DFT (PBEsol) predicts that YAu2Tl (space group Fm-3m) has a lowest Γ-point phonon frequency excluding acoustic modes (imaginary reported as negative) of 69.56 1/cm.

DFT (PBEsol) gives tetragonal MnNiCoPd (space group P4mm) a density ρ of 9.448 g cm⁻³, an average nearest-neighbor distance of 2.502 Å, an a-axis length of 2.643 Å, a c lattice constant of 7.019 Å and a ⟨d⟩ from the Ni site to its 8 NNs of 2.479 Å.

DFT (PBE) gives macedonite (PbTiO3) (-1.2% equibiaxial strain in (001)) (remark: doubtful: it relaxed to a cell whose proportions differ from the given one's by over 8%) a mean atomic volume of 14.1 A^3/atom. In the lab, unstrained PbTiO3 (P4mm) shows a volume of 12.66 Å³/atom (90 K, diffraction).

DFT (PBEsol) gives monoclinic InGaN2 (space group Cm) (ε_[001] = +1%, uniaxial) a longest center-to-vertex distance in the Ga coordination polyhedron of 2.003 Å and a mean transverse normal strain of -0.316 %.

DFT (PBEsol) gives trigonal CaAl2Si2 (space group P-3m1) (lattice parameters set to SrAl2Si2 values) (remark: doubtful) a polarization-averaged intraband plasma energy of 1.707 eV and an ω_p ∥ c of 1.001 eV.

PET-MAD-S 1.6 (machine-learned potential) predicts that hexagonal Ba2PtAuAs2 (space group P-6m2) (-0.75% equibiaxial strain in (11-20)) has a strain energy of 0.907 meV atom⁻¹ and a direction-averaged in-plane stress σ_ip (positive for tension) of -0.756 GPa.

DFT (PBE) predicts that WSiC2 (space group P63mc) (+1.5% biaxial strain in the (0001) plane) has a strain along the (0001) plane normal of -0.818 %.

DFT (PBEsol) gives GeSiO4 (space group Cmmm) (+2% biaxial strain in the (001) plane) a lowest Γ-point phonon frequency excluding acoustic modes (imaginary reported as negative) of 186.4 1/cm, a ⟨ε_∞⟩ of 3.936 and a static refractive index n(0) averaged over directions of 1.984.

r2SCAN meta-GGA predicts that monoclinic TaNb2N3 (space group C2/m) has an a-axis length of 12.32 Å, a b of 2.966 Å, a c lattice constant of 7.596 Å, a density ρ of 10.62 g cm⁻³, an average nearest-neighbor distance of 2.202 Å and a cell angle beta (conventional cell) of 112.9 deg.

LAK predicts that zircon-type GdVO4 (+1% equibiaxial strain in (110)) has a magnetic moment per atom of 1.17 μB/atom.

SevenNet-0 (machine-learned potential) predicts that monoclinic RuPdIr2Ge4 (space group Pm) (remark: doubtful: it relaxed to a cell whose proportions differ from the given one's by over 8%) has a lowest Γ-point phonon frequency excluding acoustic modes (imaginary reported as negative) of 47.90 1/cm.

vdW-DF-cx gives orthorhombic PtNiSi2 (space group Pmc21) (+3.6% [010] uniaxial strain, lateral dimensions fixed) a computed bandgap of 0.00 eV.

PET-OMAD-S (machine-learned potential) predicts that orthorhombic Pb2ZrSnO6 (space group Pmm2) has a mean atomic volume of 14.1 A^3/atom.

DFT (PBEsol) predicts that a sheet of CdZnCl4 (on the lattice of MgZnCl4) has an electron affinity (EA) of 3.38 eV.

PET-OMAD-S+D3(BJ) (machine-learned potential) gives rhombohedral CdSnBr6 (space group R3) (remark: without LO-TO splitting) a highest optical phonon frequency at Γ of 215 1/cm.

MACE-MPA-0 (machine-learned potential) predicts that Pd2Ni2GeSi3 (space group Pm) (remark: without LO-TO splitting) has a highest optical phonon frequency at Γ of 361 1/cm.

DFT (PBE) predicts that HgZnSSe (space group P3m1) (-4.5% biaxial strain in the (0001) plane, other dimensions held) has an average nearest-neighbor distance of 2.412 Å, a minimum first-shell distance around Zn of 2.292 Å and a longest center-to-vertex distance in the Zn coordination polyhedron of 2.429 Å.

DFT (PBEsol) predicts that 6H-SiC (space group P63mc) has a mean atomic volume of 10.3 A^3/atom. In experiments on it, the volume is 10.36 Å³/atom (6-layer polytype, diffraction).

r2SCAN meta-GGA predicts that hexagonal Ta2W3CN4 (space group P-6m2) (+2% equibiaxial strain in (11-20)) has a strain along the (11-20) plane normal of -1.102 %.

MACE-MPA-0 (machine-learned potential) gives chalcopyrite AgAlSe2 (lattice parameters set to AgGaSe2 values) a lowest Γ-point phonon frequency excluding acoustic modes (imaginary reported as negative) of 26.84 1/cm.

PET-OMAD-S (machine-learned potential) gives NbSi (space group Cmmm) a mean atomic volume of 15.5 A^3/atom.

PBE+D3(BJ) gives cubic Ca3CdF8 (space group Pm-3m) a formation energy from the elements of -3.55 eV per atom.

HSE06@PBE gives trigonal MgCdZn2O4 (space group P3m1) (+1.5% equibiaxial strain in (0001)) a computed bandgap of 1.92 eV.

DFT (PBEsol) gives rhombohedral CuAlTi2O6 (space group R3) (-1.5% equibiaxial strain in (0001)) a strain energy of 6.043 meV atom⁻¹ and a direction-averaged in-plane stress σ_ip (positive for tension) of -6.703 GPa.